DFT results

K2MnCl4Br2 in I4/mmm, No. 139 (+2.4% biaxial strain in the (001) plane, other dimensions held) was studied in r2SCAN+SOC, where its net magnetic moment μ equals 0.33 μ_B/atom. PdNi in R-3m, No. 166 was studied in optB88-vdW, where its net magnetic moment μ equals 0.54 μ_B/atom. Sc2MnNbO7 in Cm, No. 8 was studied in PBEsol+SOC, where its net magnetic moment μ equals 0.36 μ_B/atom. Ni8AgAu in P2/m, No. 10 was studied in r2SCAN+rVV10, where its net magnetic moment μ equals 0.58 μ_B/atom. Co2PdPt5 in I4/mmm, No. 139 (+2.4% uniaxial strain along [001]) was studied in WC, where its net magnetic moment μ equals 0.75 μ_B/atom. TaFePtPd in I-4m2, No. 119 (+1% biaxial strain in the (001) plane) was studied in MS1, where its net magnetic moment μ equals 0.50 μ_B/atom. Within HSE12s, MoRuIrO6 in P3m1, No. 156 (+1% biaxial strain in the (0001) plane) is found to have a net magnetic moment μ of 0.17 μ_B/atom. MgFeF6 in R-3, No. 148 (+1.6% biaxial strain in the (0001) plane) was studied in PBEsol (remark: doubtful: two programs disagree under PBEsol), where its net magnetic moment μ equals 0.50 μ_B/atom. Within optB86b-vdW+U, Eu2Rh4AsP3 in Amm2, No. 38 is found to have a net magnetic moment μ of 1.40 μ_B/atom. AgCuF6 in R-3, No. 148 (+1.2% biaxial strain in the (11-20) plane) was studied in AM05 (remark: doubtful: a missing or small moment may come from starting with too little spin, or none), where its net magnetic moment μ equals 0.00 μ_B/atom. MnGaSn in I4mm, No. 107 was studied in TASK (remark: not the ground state), where its net magnetic moment μ equals 1.02 μ_B/atom. Within MS1, MnFeO3 in R3, No. 146 is found to have a net magnetic moment μ of 0.69 μ_B/atom. Within HSE06, kesterite Cu2MnGeS4 is found to have a net magnetic moment μ of 0.00 μ_B/atom. Mg2Mn3O8 in P6_3mc, No. 186 was studied in BEEF-vdW, where its net magnetic moment μ equals 0.69 μ_B/atom. Within r2SCAN, ZrTaCoSi2 in F222, No. 22 is found to have a net magnetic moment μ of 0.40 μ_B/atom. Within PBEsol, CoRh2Ni in I-4m2 (on the lattice of CoRh2Pt) is found to have a net magnetic moment μ of 0.84 μ_B/atom. VWO5 in P4/n, No. 85 was studied in r2SCAN+D3(BJ)-ATM, where its net magnetic moment μ equals 0.14 μ_B/atom. Cu2FeCl4 in I-42m, No. 121 was studied in r2SCAN+rVV10, where its net magnetic moment μ equals 0.00 μ_B/atom. Within HSEsol, Co3Pt3Ni2 in Fmmm, No. 69 is found to have a net magnetic moment μ of 1.19 μ_B/atom. cubic BaFeO3 in Pm-3m, No. 221 (+2.4% biaxial strain in the (111) plane, other dimensions held) was studied in PBEsol, where its net magnetic moment μ equals 0.71 μ_B/atom. When unstrained BaFeO3 (cubic perovskite, Pm-3m) is measured, the saturation moment per atom is 0.7 μB (powder, in a saturating field, magnetisation). RbCeS2 in R-3m (+2.4% uniaxial strain along [1-100], other dimensions held) was studied in r2SCAN, where its net magnetic moment μ equals 0.25 μ_B/atom. Within WC, Rb2VF4 in I4/mmm, No. 139 is found to have a net magnetic moment μ of 0.00 μ_B/atom. MnAu2Ga in Fm-3m (+2.4% uniaxial strain along [110]) was studied in PBEsol, where its net magnetic moment μ equals 0.97 μ_B/atom. Within PBEsol+SOC, CoNi2Ga in P4/mmm, No. 123 is found to have a net magnetic moment μ of 0.48 μ_B/atom.